Simulation summary

LDA gives tetragonal Pd5 Si1 V1 (space group No. 123) (on the lattice of TiPd5Si) a DOS within ~0.2 eV of EF of 0.809 states/eV per atom, a DOS spin polarization near EF of 85.97 % and a largest single-site spin moment (m_max) of 1.296 μ_B.

r2SCAN+rVV10 predicts that tetragonal Hg1 Pb4 S1 Te4 (space group No. 107) has an enthalpy of formation of -0.39 eV atom⁻¹.

PBEsol gives KInS2 (space group Pna21) (+2% biaxial strain in the (100) plane) an energy relative to the unstrained structure of 4.111 meV/atom and a ⟨σ∥⟩ (tension positive) of 1.184 GPa.

SevenNet-0 (machine-learned potential) gives CuC2N3 (space group Pnma) (+1% biaxial strain in the (001) plane) (remark: doubtful: it relaxed to a cell whose proportions differ from the given one's by over 8%) a V/N of 17.2 Å3/atom.

PBEsol predicts that cubic Cl6 Cs2 Hg1 Pb1 (space group No. 225) has a V/N of 32.1 Å3/atom.

r²SCAN predicts that cubic Co1 Ge1 Ir1 Mn1 (space group No. 216) has an enthalpy of formation of -0.36 eV atom⁻¹.

PBEsol gives monoclinic Ge2 In1 O7 Sc1 (space group No. 5) (on the lattice of YScGe2O7) a direction-averaged hole mass mh (harmonic mean) of 1.370 mₑ, a shear modulus (VRH average) of 51.22 GPa, a Hill Young's modulus EH of 135.5 GPa, a νH of 0.323 and an aggregate compressional wave velocity VP of 6.369 km/s.

PET-OMAD-S (machine-learned potential) gives orthorhombic As5 B2 In3 (space group No. 44) (+1.5% biaxial strain in the (100) plane) an energy relative to the unstrained structure of 4.552 meV/atom and a ⟨σ∥⟩ (tension positive) of 2.221 GPa.

MACE-MPA-0 (machine-learned potential) gives Zr4AsSe5 (space group C2/m) (+2.4% biaxial strain in the (001) plane) a V/N of 24.8 Å3/atom.

rev-vdW-DF2 gives orthorhombic C2 N2 (space group No. 61) (at 2 GPa) a conduction-band effective mass of 1.85 mₑ.

r²SCAN predicts that cubic Ag1 F6 Rb2 Ru1 (space group No. 225) has a V/N of 16.6 Å3/atom.

HSE06 predicts that trigonal N2 Zn3 (space group No. 164) (remark: doubtful) has a computed lowest direct bandgap of 0.722 eV. When N2 Zn3 (cubic anti-bixbyite, Ia-3) is measured, the optical gap is 1.35 eV (film, optical transmittance and reflectance).

revTPSS predicts that orthorhombic Co1 Fe2 Ni3 Pt2 (space group No. 47) (at 8 GPa) has a magnetic moment of 1.32 μB/atom.

r²SCAN predicts that cubic K3 O4 Sb1 (space group No. 218) (-4.5% biaxial strain in the (001) plane) has a conduction-band effective mass of 0.50 mₑ.

vdW-DF3-opt1 gives rhombohedral C1 Cd1 N2 (space group No. 166) (-1.6% biaxial strain in the (0001) plane) a conduction-band effective mass of 0.70 mₑ.

HSE06 gives tetragonal Ag2 Ca1 S4 Sn1 (space group No. 121) a computed bandgap energy of 2.17 eV.

r²SCAN predicts that monoclinic Ba2 O8 Si3 (space group No. 4) (+1.5% biaxial strain in the (001) plane, other dimensions held) has an average nearest-neighbour interatomic distance of 1.779 Å, a shortest O nearest-neighbour distance of 1.582 Å and a first-shell O bond distance (max.) of 1.672 Å.

MS-PBEl gives hexagonal WC (+0.75% biaxial strain in the (11-20) plane) a DOS within ~0.2 eV of EF of 0.138 states/eV per atom, an energy relative to the unstrained structure of 3.164 meV/atom and a ⟨σ∥⟩ (tension positive) of 6.663 GPa.

PBEsol gives tetragonal Hg1 Pb1 Se2 (space group No. 122) an enthalpy of formation of -0.21 eV atom⁻¹.

LDA predicts that tetragonal Ag1 Au1 Hf1 (space group No. 107) has a V/N of 17.4 Å3/atom.

r²SCAN predicts that orthorhombic Co3 Ir1 (space group No. 44) (-1.6% biaxial strain in the (001) plane) has a magnetic moment of 1.40 μB/atom.

mTASK gives C14H4Se12 (space group P21) a conduction-band effective mass of 3.23 mₑ.

MS0 predicts that CsAgAu2Se2 (space group C2/c) has a computed bandgap energy of 1.81 eV.

LDA (VWN) predicts that orthorhombic Cl1 Ho1 S1 (space group No. 59) (at 2 GPa) has a largest single-site spin moment (m_max) of 3.755 μ_B.

MACE-MPA-0 (machine-learned potential) predicts that trigonal Nb2 S4 Se2 W1 (space group No. 156) (remark: doubtful: it includes the strain energy of another functional's geometry) has an enthalpy of formation of -0.86 eV atom⁻¹.

r²SCAN predicts that rhombohedral Br6 Ga1 Ti1 (space group No. 148) has a bulk modulus B of 27 GPa.

MACE-MPA-0 (machine-learned potential) gives rhombohedral La1 Te2 Tl1 (space group No. 166) an enthalpy of formation of -1.19 eV atom⁻¹.

HSE06 predicts that cubic Ge1 Li2 Mg1 (space group No. 216) (on the lattice of Li2MgSi) has a computed lowest direct bandgap of 2.123 eV.

SevenNet-l3i5 (machine-learned potential) gives hexagonal Al2 Pu1 (space group No. 191) (remark: not the ground state) a bulk modulus B of 206 GPa.

HSE06 predicts that double perovskite Sr2AlNbO6 (+2.25% biaxial strain in the (111) plane) has a computed lowest direct bandgap of 4.396 eV, an energy relative to the unstrained structure of 14.30 meV/atom and a ⟨σ∥⟩ (tension positive) of 8.406 GPa.

PET-OMat-S (machine-learned potential) gives CsNbCl6 (space group F-43m) a bulk modulus B of 4 GPa.

HSE06 gives monoclinic Ga4 O12 Sc1 Y3 (space group No. 6) a Debye temperature from elastic wave velocities of 587.1 K.